With AM05, we obtain for 2H-MoSe2 (P63/mmc, #194) (remark: it relaxed far from the starting structure) an a-axis length of 3.265 Å and a c-axis lattice parameter of 23.631 Å. As measured, it has a = 3.287, c = 12.929 Å (drysdallite).

With RPBE, we obtain for L12 TaRh3 (Pm-3m, #221) a net magnetization of 0.00 μB/atom.

Calculations on C15 ZrV2 (Fd-3m, #227) with HSE06 yield a net magnetization of 0.05 μB/atom.

Calculations on CaC2-type BaO2 with BLYP (remark: of the electrons alone, at long wavelengths) yield a refractive index n of 1.84 and an optical birefringence of 0.0603. As measured, BaO2 (I4/mmm) has a refractive index of 1.85 (at 589 nm, greatest principal value).

With revTPSS, we obtain for BiTeI (P3m1, #156) a computed smallest direct band-gap energy Eg,dir of 1.52 eV. Experimentally, BiTeI (P-3m1) has a band gap of 0.38 eV.

With HSEsol, we obtain for MnB4 (P21/c, #14) a formation energy of -0.09 eV atom⁻¹.

With SCAN, we obtain for MnP-type IrSi a formation energy of -0.77 eV atom⁻¹. In experiments on IrSi (Pnma), the formation enthalpy is -127.6 kJ/mol (powder, high-temperature mixing calorimetry).

Calculations on γ-Sn3N4 with HSE06 yield a V/N of 13.0 A^3/atom.

With r²SCANh, we obtain for Tl2Te3 (Cc, #9) a computed band gap Eg of 1.05 eV. As measured, Tl2Te3 (C2/c) has a band gap of 0.7 eV (single crystal, conductivity and Hall effect).

With AM05, we obtain for rock-salt BaSe (Fm-3m) an a-axis length of 6.585 Å. In the lab, it shows a = 6.59 Å (powder, X-ray diffraction).

Calculations on MnPt (P4/mmm, #123) with RPBE yield a V/N of 15.1 A^3/atom. As measured, it has a volume of 13.79 Å³/atom (diffraction).

With PBEsol-1/2, we obtain for Li2In2SiS6 (Cc, #9) (on the r2SCAN structure) a computed band gap Eg of 3.45 eV. As measured, it has a band gap of 3.61 eV (powder).